Calculated properties

perfluoropentacene (C22F14) (C2/m), at 2 GPa
functional: r²SCAN+D3(BJ)
remark: without LO-TO splitting
highest phonon wavenumber at q = 0 (without LO–TO splitting): 2310 cm⁻¹

As3PPu4 (Pm-3m), +1.5% biaxial strain in the (001) plane, other dimensions held
functional: HSE
theoretical band gap E_g: 0.0 eV

Pt2Se3Te3Ti (P3m1), on the lattice of HfPt2Se3Te3
functional: r²SCAN+D3(BJ)
density of states within about 0.2 eV of the Fermi energy: 0.256 states/eV per atom
G_H: 23.85 GPa
Hill Young's modulus E_H: 57.78 GPa
C11: 125.9 GPa
C12: 34.37 GPa
C13: 17.51 GPa

LaPt4CuGa2 intermetallic (R-3m)
functional: GGA-PBEsol
V/N: 17 Å³/atom

B2 CoFe
functional: LDA
V/N: 11 Å³/atom
experimental value: volume = 11.66 Å³/atom (diffraction)

pyrite-type magnesium peroxide
functional: MACE-MPA-0 (machine-learned potential)
ΔH_f: -1.8 eV/atom
experimental value: formation enthalpy = -2.152 eV/atom (298 K)

titanium platinum sulfide Ti3PtS8 (R-3m), +4.5% biaxial strain in the (0001) plane
functional: rev-vdW-DF2
V/N: 21 Å³/atom

C6H6N4O2 (P-1), at 2 GPa
functional: r²SCAN+D3(BJ)-ATM
theoretical band gap E_g: 2.6 eV

magnesium iron hydride (Mg2FeH6) (Fm-3m)
functional: GGA-PBEsol
remark: without LO-TO splitting
highest phonon wavenumber at q = 0 (without LO–TO splitting): 1924 cm⁻¹
experimental value: highest zone-centre phonon = 1873 cm⁻¹ (Raman and inelastic neutron scattering)

MoRh2Pt intermetallic (Pmm2), +2.25% uniaxial strain along [010], other dimensions held
functional: GGA-PBEsol
density of states within about 0.2 eV of the Fermi energy: 1.086 states/eV per atom
⟨v_F⟩: 3.520 10⁵ m/s
E_strained − E_unstrained: 10.87 meV per atom
uniaxial stress (+ tensile, − compressive): 10.73 GPa

NbW7 intermetallic (P4/mmm)
functional: SevenNet-0 (machine-learned potential)
V/N: 16 Å³/atom

RbPbBi (P63mc), +3% biaxial strain in the (11-20) plane
functional: PBEsol+D3
remark: doubtful: the gap is so narrow that the bands may be crossed or inverted
theoretical band gap E_g: 0.1 eV